Q: What does r2SCAN give for Lu₄ZrSn₃O₁₄ (R3̄m)?
A: The calculated bandgap is 3.79 eV.

Task: estimate the PET-OMat-S (machine-learned potential) result for CaCuAsF (P4/nmm) (-0.5% uniaxial strain along [100]).
Answer: cell volume per atom 16.6 Å³ per atom

Task: estimate the HSE06 result for CrCo₂PtN (P4/mmm).
Answer: magnetic moment 1.29 μB per atom

Task: estimate the r2SCAN result for Zn2TiO4 (P4322) (-0.75% biaxial strain in the (001) plane).
Answer: cell volume per atom 10.8 Å³ per atom
When unstrained Zn2TiO4 (P4322) is measured, the volume is 10.81 Å³/atom (diffraction).

Q: What does MACE-MPA-0 (machine-learned potential) give for PbZrTi₂O₇ (P2₁/m)?
A: The ΔEf is -2.94 eV/atom.

Q: What does PBEsol give for ordered In₀.₂₅Ga₀.₇₅As₀.₂₅Sb₀.₇₅ (Amm2)?
A: The B0 is 52 GPa.

Q: What does LDA give for NaOsBr₆ (R3̄m) (at 1 GPa)?
A: The calculated bandgap is 0.00 eV.

Q: What does rVV10 give for C₁₀H₈Cl₂CuI₂N₂ (P1̄) (+0.5% uniaxial strain along [100])?
A: The hole eff. mass (directional harmonic avg.) is 1.905 m0, the maximum local spin moment is 0.531 Bohr magnetons, the strain energy Es is 0.166 meV atom⁻¹ and the uniaxial stress (tension positive) is 0.067 GPa.

Q: What does r2SCAN give for CoNiInSb (Pmma) (-1.5% biaxial strain in the (100) plane)?
A: The magnetic moment is 0.23 μB per atom.

Q: What does PET-OMat-S (machine-learned potential) give for ordered Pd₅AuSe₀.₅S₀.₅ (I4/mmm) (-1% uniaxial strain along [001])?
A: The strain energy Es is 0.496 meV atom⁻¹ and the uniaxial stress (tension positive) is -0.974 GPa.

Task: estimate the r2SCAN result for NaYIn₂I₆ (R3).
Answer: effective mass of electrons 1.45 m0

Task: estimate the PET-OMAD-S (machine-learned potential) result for BaRu₂GeP (I4mm).
Answer: VRH shear modulus G 49.91 GPa, VRH Young's modulus 122.5 GPa, C11 172.4 GPa, C12 69.03 GPa, C13 48.83 GPa and C33 72.15 GPa

Q: What does rev-vdW-DF2 give for titanium nitride bromide (TiNBr) (R3̄m)?
A: The VRH shear modulus G is 22.98 GPa, the VRH Young's modulus is 60.33 GPa, the C11 is 165.6 GPa, the C12 is 69.04 GPa and the C13 is 16.59 GPa.

Q: What does PBEsol give for Zn₂ScPd₃ (P4/mmm)?
A: The density is 9.169 g/cc, the average distance from each atom to its closest neighbor is 2.680 Å, the a is 3.225 Å, the length of lattice vector c is 8.621 Å and the average nearest-neighbor distance at the 14-coordinate Zn site is 2.852 Å.

Q: What does r2SCAN give for BaLaFeHfO₆ (I4̄) (remark: not the ground state)?
A: The ΔEf is -3.21 eV/atom.

Task: estimate the r2SCAN result for BaFeSbO6 (P312) (spins alternating (10-11) planes).
Answer: calculated bandgap 1.61 eV